Computed values

Calculations on rhombohedral Zn5S4Te (space group R3m) (at a pressure of 3 GPa) with M06 yield a calculated smallest direct gap of 1.767 eV. With PBEsol, we obtain for triclinic MgIn2SeS2Te (space group P1) (lattice fixed to that of MgGa2SeS2Te) a lowest optical phonon at the zone centre (negative if imaginary) of 58.15 cm⁻¹. With SOGGA, we obtain for trigonal RbLiPtF6 (space group P312) a volume of 16.4 Å³/atom. With r2SCAN, we obtain for tetragonal Mg2AgAlSe4 (space group I-42m) (biaxial ε∥ = +0.8%, (001) plane) a calculated smallest direct gap of 2.429 eV. Calculations on cubic Ta2CrRu (space group Fm-3m) with r2SCAN (remark: without LO-TO splitting) yield a highest zone-center phonon frequency of 278 cm-1. With r2SCAN, we obtain for tetragonal LiCdPO4 (space group I-4) a volume of 13.2 Å³/atom. In experiments on LiCdPO4 (Pna21), the volume is 11.54 Å³/atom (diffraction). Calculations on wulfenite (lead molybdenum oxide) (space group I41/a) (at a pressure of 9 GPa) with PBEsol yield a lowest optical phonon at the zone centre (negative if imaginary) of 58.42 cm⁻¹, a mean lattice thermal conductivity at 300 K of 2.430 W/(m K), a lattice thermal conductivity across the c axis at 300 K of 2.543 W/(m K), a lattice thermal conductivity along the c axis at 300 K of 2.204 W/(m K) and a mean lattice thermal conductivity at 300 K with a single isotope of each element of 2.436 W/(m K). Experimentally, PbMoO4 (I41/a) at ambient pressure has a thermal conductivity of 1.5 W/(m K) (295 K, quoted from Pinnow et al.), a thermal conductivity of 1.5 W/(m K) (same along a and c) and a thermal conductivity of 1.5 W/(m K) (along c). Calculations on RuCo2Ni2 (space group R-3m) (+1.6% biaxial strain in the (0001) plane, other dimensions held) with PBEsol yield a net magnetic moment of 0.86 μB/atom. With HSE06, we obtain for KGaSnS4 (space group I-4) (+0.75% biaxial strain in the (001) plane) a calculated smallest direct gap of 3.486 eV. When unstrained KGaSnS4 (cubic, Pa-3) is measured, the band gap is 2.1 eV. Calculations on monoclinic Cs2CaCd2S4 (space group C2/m) (+2.4% uniaxial deformation along [100]) with r2SCAN (remark: without LO-TO splitting) yield a highest zone-center phonon frequency of 290 cm-1. Calculations on TlGeSbCl6 (space group P312) (on the lattice of TlGeSbBr6) with revTPSS yield a calculated smallest direct gap of 2.783 eV. Calculations on monoclinic TiAl2 (space group P21/m) with rVV10 yield a volume of 16.2 Å³/atom. In the lab, TiAl2 (Cmmm) shows a volume of 16.09 Å³/atom (diffraction). With PBEsol, we obtain for tetragonal TiNbZn2 (space group P4/mmm) (remark: without LO-TO splitting) a highest zone-center phonon frequency of 291 cm-1. With rVV10, we obtain for Ti2Ag (space group I4/mmm) a formation energy of -0.05 eV/atom. As measured, it has a formation enthalpy of -6.901 kJ/mol (powder, direct synthesis calorimetry). Calculations on tetragonal Ca3AsIBr2 (space group P4/mmm) with DSH yield a calculated band gap of 2.98 eV. With rVV10, we obtain for H3BOF4 (space group P-1) (at 3 GPa) (remark: without LO-TO splitting) a highest zone-center phonon frequency of 3152 cm-1. With r2SCAN+D3(BJ), we obtain for rhombohedral Al2N (space group R-3m) a formation energy of -0.68 eV/atom. With PBEsol, we obtain for cubic double perovskite strontium aluminum niobate a volume of 11.7 Å³/atom. With HSE06, we obtain for Heusler ScCu2In (space group Fm-3m) a density of states within about 0.2 eV of the Fermi level of 0.284 states/eV per atom and a mean Fermi velocity of 7.406 10⁵ m/s. With LDA, we obtain for trigonal Ca3SrNb2O9 (space group P-3m1) (remark: doubtful) a hole mass (harmonic mean over directions) of 1.769 m_e. With HSE06, we obtain for hexagonal KBaAs (space group P63/mmc) a lattice constant a of 5.704 Å, a lattice constant c of 7.133 Å, a density of 4.153 g/cm³ and a mean distance to the nearest neighbour of 3.384 Å. With SevenNet-l3i5 (machine-learned potential), we obtain for monoclinic MgHg3S2Te2 (space group Pm) (biaxial ε∥ = +1.6%, (001) plane) a volume of 31.3 Å³/atom. Calculations on CdZn3Se4 (space group R3m) with HSE06 yield a calculated band gap of 1.89 eV. When CdZn3Se4 (alloy, F-43m) is measured, the band gap is 2.46 eV (film, 15 K, photoluminescence). Calculations on rhombohedral KTlBa2Br6 (space group R3) with r2SCAN yield a static dielectric constant of 6.8.